- K2HfTeO6 (Fm-3m), -1.2% uniaxial strain along [001]: r²SCAN static dielectric constant 16
- NaRuF6 (R-3), -0.5% biaxial strain in the (0001) plane: GGA-PBEsol (remark: doubtful: it relaxed to a cell whose proportions differ from the given one's by over 8%) volume 17 Å³ per atom
- ZrNi₂Cd₃ (P6/mmm, no. 191): GGA-PBEsol density of states within about 0.2 eV of the Fermi level 0.777 states/eV per atom, shear modulus (Hill average) 39.90 GPa, Young's modulus (Hill average) 107.9 GPa, elastic constant C11 164.5 GPa, elastic constant C12 110.9 GPa, elastic constant C13 86.98 GPa
- FeTaF₆ (Fm-3m, no. 225): GGA-PBEsol bulk modulus 75 GPa
- Mg4ZnO5 (Immm), at 8 GPa: r²SCAN volume 9 Å³ per atom
- monoclinic gallia, uniaxial strain ∥ [100]: -1.6%: PET-MAD-S 1.6 (machine-learned potential) energy relative to the unstrained cell 1.450 meV/atom, uniaxial stress, positive in tension -2.736 GPa
- Al₃PNSb (P3m1, no. 156): GGA-PBEsol volume 19 Å³ per atom
- Ti₄CoSi (I422, no. 97): BLYP density of states within about 0.2 eV of the Fermi level 1.385 states/eV per atom
- Al₂NP (Pmc2₁, no. 26), -2% equibiaxial strain in (010): r²SCAN energy relative to the unstrained cell 9.650 meV/atom, mean in-plane stress, positive in tension -5.235 GPa
- monoclinic ZrO2 (P21/c): WC calculated band gap 3.5 eV [measured: band gap = 5.83 eV (monoclinic, direct)]
- InGa₃P₃As (P3m1, no. 156): PET-MAD-S 1.6 (machine-learned potential) formation energy -0.4 eV per atom
- In4PAs3 (P-4m2): GGA-PBEsol formation energy -0.2 eV per atom
- Mg₂BeHgZn₂S₆ (C2, no. 5): r²SCAN static dielectric constant 9
- In₂Sc₃P₂N₃ (C2/m, no. 12): PET-OMAD-S (machine-learned potential) (remark: doubtful: the cell and its end members may not have kept one structure) energy of mixing from In2Sc3N5 and In2Sc3P5 in the C2/m structure 196.1 meV/atom
- CdZn2S3 (P3m1), at 1.5 GPa: HSE lowest optical phonon at the zone centre (negative if imaginary) 47.04 cm⁻¹
- HgZn₄Se₃Te₂ (R3m, no. 160): HSE (remark: doubtful: it includes the strain energy of another functional's geometry) formation energy -0.6 eV per atom
- SrNiAlGe₂ (I4mm, no. 107): GGA-PBEsol formation energy -0.5 eV per atom
- CaHg₃F₈ (Pm-3m, no. 221): r²SCAN (remark: doubtful) hole mass (harmonic mean over directions) 2.555 m_e
- Mg₂HgZnTe₄ (Pmm2, no. 25), -0.8% equibiaxial strain in (100): r²SCAN energy relative to the unstrained cell 0.930 meV/atom, mean in-plane stress, positive in tension -0.571 GPa
- Zn₃InAlS₆ (R3m, no. 160), lattice fixed to that of Zn₃GaAlS₆: HISS calculated band gap 1.2 eV
- PbGe₃ (R-3m, no. 166): r²SCAN volume 27 Å³ per atom
- Al3P2As (P3m1), +1.5% uniaxial strain along [1-100]: WC calculated band gap 1.2 eV
- Cs₄Au₂PBi (Amm2, no. 38): r²SCAN density 6.050 g/cm³, mean distance to the nearest neighbour 3.073 Å, lattice constant a 7.154 Å, lattice constant b 11.47 Å, lattice constant c 7.793 Å, mean distance from the Bi site to its 2 nearest neighbours 2.773 Å
- Zn₃WN₄ (I-42m, no. 121): PBEsol+U (remark: doubtful) hole mass (harmonic mean over directions) 1.799 m_e
- dihafnium nitride (Hf₂N) (Pnnm, no. 58): HSE volume 15 Å³ per atom
- Nb₂Cr₃Mo (R-3m, no. 166), +0.5% equibiaxial strain in (0001): r²SCAN+SOC volume 15 Å³ per atom
- Li₂Ni₄AsP₃ (Amm2, no. 38): GGA-PBEsol density of states within about 0.4 eV of the Fermi level 0.519 states/eV per atom, shear modulus (Hill average) 36.37 GPa, Young's modulus (Hill average) 99.31 GPa, highest zone-centre vibration of the computed cell 468.8 cm⁻¹, energy of mixing from LiNi2P2 and LiNi2As2 in the I4/mmm structure 8.328 meV/atom, Poisson's ratio (Hill average) 0.365
- Pb₂Cd₂S₃Se (R-3m, no. 166), shear strain of +3.6% between the [1-100] and [0001] directions: TASK calculated band gap 1.4 eV
- bismuth oxyselenide (Bi₂O₂Se) (I4/mmm, no. 139): HSE volume 18 Å³ per atom [measured: volume = 18.49 Å³/atom (diffraction)]
- Pb₅S₂Se₃ (I4/mmm, no. 139): HSE lattice constant a 4.311 Å, lattice constant c 30.44 Å, density 7.849 g/cm³, mean distance to the nearest neighbour 2.998 Å, shortest distance from Pb to its first shell of neighbours 2.944 Å, longest distance from Pb to its first shell of neighbours 3.113 Å
- BeZn₃Te₄ (P-4m2, no. 115): OFR2 calculated band gap 2.0 eV
- α-tungstic oxide (P4/nmm, no. 129), shear strain of +3% between the [001] and [110] directions: HSE calculated smallest direct gap 1.770 eV, energy relative to the unstrained cell 2.378 meV/atom, shear stress 1.829 GPa [measured: unstrained WO3 (P21/c): smallest direct gap = 3.5 eV (direct optical gap, photoelectrochemical)]